| Formula | Symmetry | System | Functional | Remark | Result | measured |
|---|---|---|---|---|---|---|
| Zn<sub>3</sub>SiS<sub>2</sub>F<sub>6</sub> | P-3m1 | - | r²SCAN+D3(BJ) | - | formation energy -2.15 eV per atom | - |
| tetragonal tungstic oxide | P4/ncc | +0.75% uniaxial strain along [001] | PET-OMAD-S (machine-learned potential) | - | atomic volume 13.7 Å³/atom | unstrained WO3 (P4/ncc): volume 13.74 Å³/atom (diffraction) |
| Eu2H3I | P-3m1 | - | DFT (PBEsol) | - | net magnetic moment μ 2.33 μ_B/atom | - |
| LiZrIrSn | P-43m | - | r2SCAN meta-GGA | - | formation energy -0.56 eV per atom | - |
| TaTi<sub>2</sub>S<sub>2</sub>Se<sub>4</sub> | Cm | -1.5% biaxial strain in the (001) plane | HSEsol | - | calculated bandgap 0.00 eV | - |
| antimony(V) chloride (SbCl<sub>5</sub>) | P2<sub>1</sub>/c | - | PET-MAD-S 1.6+D3(BJ) (machine-learned potential) | - | atomic volume 27.2 Å³/atom | volume 27.27 Å³/atom (diffraction) |
| Ta<sub>3</sub>WSe<sub>6</sub> | R3 | - | DFT (PBEsol) | - | atomic volume 19.7 Å³/atom | - |
| MoMnAs | P4/nmm | - | revTPSS | not the ground state; doubtful | formation energy -0.09 eV per atom | - |